Calculated properties

SevenNet-0 (machine-learned potential) gives tetragonal CaO2 (I4/mmm) (pressure: 8 GPa) a mean atomic volume of 11 Å3/atom.

r2SCAN gives Sc3GaN2 (P63/mmc) a mean atomic volume of 14 Å3/atom.

PBEsol gives tetragonal Co2LaB2 (I4/mmm) a mean atomic volume of 13 Å3/atom.

PBEsol predicts that Cs3RbOCl2 (Immm) has a mean atomic volume of 38 Å3/atom.

r2SCAN predicts that D019 InTi3 has a mean atomic volume of 18 Å3/atom.

CHGNet 0.3.0+D3(BJ) (machine-learned potential) predicts that monoclinic C20H28Br2O4 (P2_1/c) (pressure: 2 GPa) has a mean atomic volume of 8 Å3/atom. Measurements on C20H28Br2O4 (P21/c) at ambient pressure find a volume of 9.72 Å³/atom (100 K, diffraction).

LDA gives calcite-type InBO3 (R-3c) (uniaxial strain ε = -2% along [1-100]) a mean atomic volume of 10 Å3/atom. Experimentally, unstrained InBO3 (R-3c) has a volume of 10.36 Å³/atom (296 K, diffraction).

r2SCAN+D3(BJ) predicts that triclinic C6H6Al2F2O4 (P-1) has a mean atomic volume of 10 Å3/atom.